Simulation summary

Experimentally, In0.5Ga0.5As (alloy) has a band gap of 0.8 eV (polycrystal, 100 K, direct, n = 5e16 to 2.5e18 cm-3, photoconductivity).
Task: estimate the LAK result for CuPt-ordered In0.5Ga0.5As (space group R3m, No. 160) (-1.5% isotropic strain within the (0001) plane).
Answer: calculated band gap 0.31 eV

Task: estimate the LAK result for SiNbAlC (space group P-3m1, No. 164).
Answer: density of states within about 0.2 eV of the Fermi level 0.380 states/eV per atom

Task: estimate the DFT-PBE result for Hf3Zr2TiN6 (space group Cm) (-0.5% uniaxial strain along [100]).
Answer: volume 11.5 Å³ per atom

Q: What does DFT-PBE give for TiCrC2 (space group R-3m, No. 166) (+3% axial strain in the [11-20] direction) (remark: doubtful)?
A: The calculated band gap is 0.00 eV.

Measurements on GaAs (F-43m) find a band gap of 1.43 eV (bulk).
Q: What does GW (G₀W₀@PBE) give for GaAs?
A: The calculated smallest direct gap is 0.948 eV.

Q: What does PET-OMat-S (machine-learned potential) give for CaHgGeSe3 (space group P-6, No. 174)?
A: The lowest optical phonon at the zone centre (negative if imaginary) is 31.17 cm⁻¹.

Task: estimate the DFT-PBE result for alpha-Na2CO3 (+1.5% isotropic strain within the (0001) plane) (remark: doubtful).
Answer: hole mass (harmonic mean over directions) 2.241 m_e

In experiments on SrFe2OS2 (Pmmn), a = 3.869 Å (10 K, neutron powder diffraction, on the paper's own axes).
Task: estimate the DFT-PBEsol result for SrFe2OS2 (space group Pmmn, No. 59).
Answer: density 4.273 g/cm³, mean distance to the nearest neighbour 2.120 Å, lattice constant a 3.759 Å, lattice constant b 9.204 Å, lattice constant c 6.278 Å and mean distance from the Sr site to its 2 nearest neighbours 2.439 Å

Q: What does DFT-PBEsol give for CuAlF4 (space group Cmmm)?
A: The volume is 12.1 Å³ per atom.

Task: estimate the SevenNet-l3i5 (machine-learned potential) result for SiGe3 (space group P-4m2).
Answer: formation energy 0.00 eV per atom

Q: What does MS2 give for ZrNb2TiSi4 (space group Pmm2) (at 10 GPa)?
A: The volume is 15.0 Å³ per atom.

When Mg2Sn (Fm-3m) is measured, the volume is 25.73 Å³/atom (diffraction).
Q: What does DFT-PBE give for antifluorite Mg2Sn?
A: The volume is 26.6 Å³ per atom.

Q: What does DFT-PBE give for BaSrScTaO6 (space group P42/mmc, No. 131)?
A: The mean electron effective mass is 0.55 electron masses.

When YTaO4 (P2/c) is measured, the volume is 12.21 Å³/atom (diffraction).
Task: estimate the PET-MAD-S 1.6 (machine-learned potential) result for M'-YTaO4 (space group P2/c, No. 13).
Answer: volume 12.3 Å³ per atom

Q: What does DFT-PBEsol give for Na4BaS2Cl2 (space group P4/mmm)?
A: The density is 2.276 g/cm³, the mean distance to the nearest neighbour is 2.773 Å, the lattice constant a is 4.826 Å, the lattice constant c is 11.41 Å and the mean distance from the Cl site to its first shell of neighbours is 3.129 Å.

Task: estimate the PET-OMat-S (machine-learned potential) result for CuZr (space group Pm-3m, No. 221) (remark: without LO-TO splitting).
Answer: highest zone-center phonon frequency 156 cm⁻¹